| Compound | Space group | Case | Theory | Remark | Result | experimental value |
|---|---|---|---|---|---|---|
| fluorite-type PtGa2 | Fm-3m | - | DFT (PBEsol) | - | lowest optical phonon at the zone centre (negative if imaginary) 154.0 cm⁻¹ | - |
| La2NiMnS6 | Fm-3m | at 2.5 GPa | DFT (PBEsol) | - | lattice constant a 8.960 Å; density 5.391 g/cm³; mean distance to the nearest neighbour 2.415 Å; shortest distance from Ni to its first shell of neighbours 2.222 Å; longest distance from Ni to its first shell of neighbours 2.222 Å; change in volume -2.352 % | - |
| trigonal BaSr₂Ti₃O₉ | P-3m1, no. 164 | ε_biax = +1% in the (0001) plane | mBJ | - | hole mass (harmonic mean over directions) 1.415 m_e | - |
| t-hafnium dioxide | - | under biaxial strain of -3% in the (001) plane, other dimensions fixed | DFT (PBE) | - | energy relative to the unstrained cell 39.82 meV/atom; mean in-plane stress, positive in tension -20.48 GPa | - |
| half-Heusler TiPtGe | F-43m, no. 216 | - | DFT (PBE) | - | volume 18.0 Å³/atom | - |
| rock-salt aluminum nitride | - | - | r2SCAN meta-GGA | - | volume 8.2 Å³/atom | AlN (P63mc): volume = 10.43 Å³/atom (diffraction) |
| orthorhombic K₂TaNbO₆ | Amm2, no. 38 | ε_biax = +1.5% in the (001) plane | DFT (PBEsol) | - | energy relative to the unstrained cell 6.996 meV/atom; mean in-plane stress, positive in tension 6.098 GPa | - |
| hexagonal NbWO₄ | P-6m2, no. 187 | under biaxial strain of +1.5% in the (0001) plane, other dimensions fixed | PBE+D3(BJ) | - | mean distance to the nearest neighbour 2.073 Å; shortest distance from W to its first shell of neighbours 2.077 Å; longest distance from W to its first shell of neighbours 2.077 Å | - |
| La3MnAl2O9 | P4/mmm | - | PET-OMat-S (machine-learned potential) | - | volume 11.4 Å³/atom | - |
| trigonal Zr₄Al₂CO | P312, no. 149 | - | optB88-vdW | doubtful: it includes the strain energy of another functional's geometry | energy relative to the P-3m1 order -40.55 meV/atom | - |
| tetragonal PtIr₃Si₄ | P4mm, no. 99 | - | DFT (PBE) | - | density of states within about 0.2 eV of the Fermi level 0.547 states/eV per atom | - |
| CaRu2PAs | I4mm | - | DFT-LDA | doubtful: it includes the strain energy of another functional's geometry | formation energy -0.82 eV/atom | - |